DFT results

Calculations on AgSeSnTe (R3m, No. 160) with DFT-PBE yield a lattice constant a of 4.201 Å, a lattice constant c of 20.31 Å, a density of 6.950 g/cm³, a mean distance to the nearest neighbour of 2.911 Å and a shortest distance between two atoms of 2.868 Å.

With rSCAN, we obtain for HfO$_{8}$TiV$_{2}$ (C222, No. 21) a calculated band gap of 0.00 eV.

With PBE+D3(BJ), we obtain for AlAs$_{6}$Ga$_{5}$ (P31m, No. 157) a calculated band gap of 0.42 eV.

With DFT-r2SCAN, we obtain for a neutral Cu vacancy in CuGaAl (F-43m) (24-atom cell) a mean outward shift of the defect site's first shell of neighbours of -0.067 Å and a largest shift of a host atom of 0.089 Å.

Calculations on a (110)-oriented B1 scandium nitride surface (16.0 Å film) with DFT-PBE yield an ionization potential of 3.31 eV.

Calculations on the (110) surface of Hf2ZrCN2 (I4mm) (9.1 Å film) with DFT-r2SCAN yield a surface energy of 1.65 J/m².

Calculations on AsPSiZn (Cc, No. 9) with PET-OMat-S (machine-learned potential) (remark: without LO-TO splitting) yield a highest zone-center phonon frequency of 461 cm⁻¹.

With DFT-PBE, we obtain for silver on the magnesium site in rutile magnesium fluoride (under +1.5% of biaxial strain in the (001) plane, 1 in 8) a substitution energy of 7.80 eV.

Calculations on carbon on the nitrogen site (site 1 of 3) in Al$_{4}$N$_{5}$Y (R-3m, No. 166) (20% C) with DFT-PBE (remark: doubtful) yield a net spin moment of the cell of 0.210 μB and a largest spin moment on one atom of 0.183 μB.

With DFT-PBE, we obtain for Cd2GeSiO6 (R3) a formation energy of -1.68 eV per atom.

Calculations on Co (Fm-3m) with WC yield a density of states within about 0.4 eV of the Fermi level of 1.070 states/eV per atom, a spin polarisation near the Fermi level of -68.49 %, a largest spin moment on one atom of 1.691 μB, a Drude plasma energy (mean over directions) of 7.365 eV and a resistivity times mean free path, ρλ (mean over directions) of 4.572 10⁻¹⁶ Ω m². When Co (P63/mmc) is measured, the plasma energy is 3.97 eV (Drude fit by eye to infrared optical constants) and the product of resistivity and mean free path is 12.2 10⁻¹⁶ Ω m² (film, by Fuchs' model, Fuchs-Sondheimer fit of resistivity against thickness). When Co (cubic close-packed (fcc), nanocrystalline, Fm-3m) is measured, the ordered moment is 1.8 μB (film, 21.6 nm, for Co, 300 K, SQUID magnetometry).

With DFT-PBEsol, we obtain for a (010)-oriented CdHgTe$_{3}$Zn surface (Imm2, No. 44) (6.7 Å film) an ionization potential of 5.05 eV.

Calculations on a (0001)-oriented corundum-type gallium oxide surface (4.5 Å film) with PET-MAD-S 1.6 (machine-learned potential) yield a surface energy of 1.27 J/m².

With PET-MAD-S 1.6 (machine-learned potential), we obtain for Bi₂GaAlSb₄ (I4̄2m) a volume of 35.7 Å³ per atom.

Calculations on AlO$_{6}$ScY$_{2}$ (P-6m2, No. 187) with MACE-MPA-0 (machine-learned potential) yield an elastic constant C44 of 95.81 GPa, a Poisson's ratio (Hill average) of 0.309, a longitudinal speed of sound in a polycrystal of 7.323 km/s, a transverse speed of sound in a polycrystal of 3.852 km/s and an elastic Debye temperature of 545.6 K.

Calculations on 3C-SiC (F-43m) with optB88-vdW yield a volume of 10.7 Å³ per atom. In experiments on SiC (F-43m), the volume is 10.35 Å³/atom (diffraction).

With DFT (LDA), we obtain for gold on the copper site in NiAs-type CuSn (12.5% Au) a lattice constant a of 4.119 Å, a lattice constant c of 5.002 Å, a mean distance from the doped site to its 8 nearest neighbours of 2.714 Å and a change in volume per atom of 3.174 %.

Calculations on Ga5AlPN5 (Cm) with DFT-PBE yield a volume of 13.0 Å³ per atom.

With MACE-MPA-0 (machine-learned potential), we obtain for CoH$_{6}$VZr$_{2}$ (Amm2, No. 38) a lowest optical phonon at the zone centre (negative if imaginary) of -44.43 cm⁻¹.

Calculations on CdZn2O3 (R3) with BLYP yield a calculated widest gap near the Fermi level of 0.374 eV and a calculated gap between filled and empty levels of 0.374 eV.

With DFT-r2SCAN, we obtain for a neutral indium vacancy in cubic indium arsenide (F-43m, No. 216) (32-atom cell) (remark: doubtful: the moment doesn't fit the electron count, so bands are partly filled on this k-mesh) a calculated gap between filled and empty levels of 0.000 eV.

With DFT-PBE, we obtain for AgAl (P2/m) a shortest distance between two atoms of 2.693 Å.

With HSE06@PBE, we obtain for a (110)-oriented HP3-silicon disulfide surface (10.0 Å film) an ionization potential of 7.52 eV.

With DFT-PBEsol, we obtain for dibarium nitride (R-3m, No. 166) a formation energy of -0.53 eV per atom.